With DFT (r2SCAN), we obtain for In,Nb-codoped polar orthorhombic HfO2 (Pca2₁) with 3.12% In and 3.12% Nb on the cation sites (fully relaxed, one Hf30InNbO64 SQS, uniform shift-across (SA) switching path through Pbcm, O passing through the cation planes) (remark: not checked against measurements) a ferroelectric switching energy barrier of 177.2 meV per formula unit, an energy of the switched state relative to the initial state, with the dopant sites unchanged of 0.0 meV per formula unit and a P_s = ΔP/2 along the c axis of 69.5 μC/cm2.
With rev-vdW-DF2, we obtain for cleavage of oxygen from surface-bound CH3C(O)CHC(CH2)O, with CH3CCHC(CH2)O and O both staying adsorbed, on NiSi2(111) terminated by silicon (remark: not checked against measurements) a Δ_rE for separately adsorbed species of -0.01 eV.
Calculations on Gd_Mg in rock-salt magnesium oxide (q = +1, without phonon-carrier scattering) with HSE06 (partly with r2SCAN force constants) + T-matrix and Boltzmann transport (remark: the same calculation in r2SCAN missed its lab check on dopants that give free carriers; the defect's scattering is probably a little low) yield a lattice heat conductivity for 1 × 10¹⁷ defects per cubic centimetre at room temperature of 54.8 W/m-K, a phonon thermal conductivity at room temperature and a defect density of 1 × 10¹⁸ cm⁻³ of 54.4 W/m-K, a lattice thermal conductivity at room temperature for a defect concentration of 1 × 10¹⁹ cm⁻³ of 51.1 W/m-K, a κ_ph (T = 300 K, N_def = 1 × 10²⁰ cm⁻³) of 36.2 W/m-K and a phonon thermal conductivity at room temperature and a defect density of 1 × 10²¹ cm⁻³ of 14.0 W/m-K.
With HSE06//r2SCAN+rVV10, we obtain for the reaction F(g) → F(surface) on initially bare Si0.5Ge0.5(100), with buckled dimers (p(2×2)), after adsorbing 16.3 F per nm² (1.23 nm² cell) (remark: r2SCAN+rVV10 missed its lab check on metals; a rebuilt layer, which a real surface needn't reach; one random arrangement of the alloy) an avg. reaction energy, zero to current coverage of -5.01 eV.
Calculations on Ba3Zr2O7 in the Ruddlesden-Popper structure ((001) film at +2% biaxial strain, space group Cmcm, the ideal Ruddlesden-Popper cell's axes a ≤ b) with PBEsol on r2SCAN+rVV10 geometries (remark: this method missed its lab check) yield a clamped-ion permittivity ε_∞,a of 4.63, an electronic dielectric constant ε_∞ along b of 4.63 and an optical-frequency dielectric constant for E ∥ c of 4.74.
Calculations on the etch step (*Si)2SiCl2 + Cl(g) → (*Si)SiCl3 + *Si• (Cl• breaking the Si-Si back bond; once the site has reacted with 1 Cl2) on Si(111), with one Cl on each top Si atom (1.15 nm² cell) with RPBE//r2SCAN+rVV10 (remark: not checked against measurements; an adsorbed atom starts beneath the surface; includes the strain of a crowded layer; without the halogen atom's spin-orbit coupling) yield an adsorption energy of the reactant in the initial state, negative when bound of -0.15 eV.
Calculations on an O atom (bonded to 2 In and 2 Zn at 1.91 to 2.17 Å) in non-crystalline In–Ga–Zn oxide with [In]:[Ga]:[Zn] = 5:1:3 (non-defective cell, melt-quench realization 4) with HSE06 on r2SCAN geometries (remark: such values missed their lab check; a learned potential made the glass) yield a ¹⁷O quadrupole coupling C_Q (eQV_zz/h) of 2.12 MHz.
Calculations on SiH2⁻ formation through loss of neutral SiH in DEA to gaseous Si2H3 (parent molecule: disilenyl radical) with PBE0-D3(BJ)//ωB97X-D3(BJ) (remark: not checked against measurements) yield a reaction threshold energy from thermochemistry at 0 K of 1.44 eV.
Calculations on an O atom (bonded to 1 In and 3 Zn; 2.82 Å from the defect) at an O vacancy holding one H (charge -1; as H on metal; the missing O was bonded to 1 In and 3 Zn; nearest metals Ga at 1.5 Å, In at 1.8 Å, Zn at 2.5 Å, Zn at 2.6 Å and Zn at 3.3 Å) in non-crystalline In–Ga–Zn oxide with [In]:[Ga]:[Zn] = 1:1:4 with DFT (r2SCAN) (remark: such values missed their lab check; a learned potential made the glass; metals trap two of the electrons, and in HSE06 such forms are almost never as stable as charge +1) yield a ¹⁷O quadrupole coupling C_Q (eQV_zz/h) of -1.98 MHz and a quadrupolar asymmetry of 0.89.
With DFT (r2SCAN), we obtain for perovskite-type ScRh3B a cell parameter a of 4.092 Å. Experimentally, ScRh3B (Pm-3m) has a = 4.08 Å (powder).
Calculations on an isolated neutral Cr–Mn atom pair (lowest state found, E(AB) − E(A) − E(B)) with scalar-relativistic MP2 (remark: not checked against measurements) yield a potential energy of interaction with the atoms 2.2 Å apart of 0.363 eV.
Calculations on the band of the bend of OH bonded to Si (mixed with the Si-O stretch of OH bonded to Si; one mode per cell) at the reacting site before the step O-H* + (O)2HfCl2* → (O)3HfCl* + HCl (earlier: HfCl4 binds at O-H and loses Cl as HCl, then the grafted group loses Cl as HCl to another O-H) on a-SiO2 surface at a coverage of 4.1 OH/nm² (slab model with a cell area of 1.5 nm²) with r2SCAN+rVV10 (remark: one small patch, and a learned potential made the glass) yield a fraction of the band's vibrational character from the assigned motion of 69 %.
Calculations on orthorhombic Y3WB7 (Cmcm) (r2SCAN-relaxed structure, a < c < b) with DFT (r2SCAN) yield a ρλ along the a axis at constant λ of 51.8 ×10⁻¹⁶ Ω m², a ρλ along the b axis at constant λ of 82.7 ×10⁻¹⁶ Ω m², a ρ₀λ product along c (constant mean free path approximation) of 82.0 ×10⁻¹⁶ Ω m² and a ρ·λ (constant-MFP model, with ρ taken as 3/Tr σ) of 68.8 ×10⁻¹⁶ Ω m².
Calculations on a surface Mo atom (bonded to O and 10 Mo, and to F of the adsorbate; 1.1 Å below the adsorbate-free surface's top heavy atom; one of 3 alike) beside intact adsorbed MoF6 on Mo(110), with half a layer of O in threefold hollows (2×1) (coverage 0.89 per nm²) with r2SCAN on r2SCAN+rVV10 geometries (remark: partly dissociated, with a bond stretched by over 18%; at best metastable, as a reacted form is lower; a bond of the surface opens) yield a Bader charge on Mo in the ground state of 0.57 e, a net Bader charge of the core-ionized molybdenum atom, core-hole charge included of 0.14 e and a difference between the highest and lowest initial-state Mo 3d5/2 shifts of like atoms of 0.38 eV.
Calculations on a threefold-coordinated Ga atom with one dangling bond and three N neighbours, near the interface between Al2SiO5 and GaN(0001) (0.9 Å into the GaN from interface 1, the Ga face, (0001), of GaN against Al2SiO5, total charge 0, reaction: Ga• + H2 → Ga-H + H) with LC-ωPBE + transition-state theory with a kT/h prefactor (remark: one path at one site in one model; the released atom ends up bonded, not free; not checked against measurements) yield a log10 of the forward rate constant (s⁻¹) from the ZPE-corrected barrier at 125 °C of 8.5 and a log10 of the forward rate constant (s⁻¹) from the ZPE-corrected barrier at 400 °C of 10.5.
With PBEsol + Landauer transport, we obtain for the junction formed by CsCl-type IrAl(110) on bcc W(110) (stacking listed from the bottom, 4:2 coincidence supercell, up to 2.9% strain, close-packed rows aligned) (remark: the same calculation in r2SCAN missed its lab check on sharp joins of pure metals; an idealized interface) an AR of 8.62 fΩ m², an average reflection probability R for electrons incident from the lower W side of 90.4 %, a mean electron reflection probability, upper IrAl side of 71.4 % and a specific Landauer conductance (per unit area) of 0.09386 ×10¹⁵ S/m².